Benchmark for K3Ta(O2)4 (I-42m)

Highest zone-center phonon (calculated without LO-TO splitting). Calculations give 901 cm⁻¹ with DFT (r2SCAN), 902.8 cm⁻¹ with DFT-PBEsol and 905.3 cm⁻¹ with r2SCAN+D3(BJ)-ATM. Measurements give 833 cm⁻¹ (powder, room-temperature Raman).

Lattice constant c. Calculations give 7.787 Å with DFT-PBEsol and 7.762 Å with DFT (r2SCAN). In the lab it is 7.9 Å (K3CrO8 type) and 7.893 Å (powder X-ray diffraction).

Lattice constant a. Calculations give 6.817 Å with DFT (r2SCAN) and 6.796 Å with DFT-PBEsol. Measurements give 6.79 Å (K3CrO8 type) and 6.8 Å (powder X-ray diffraction).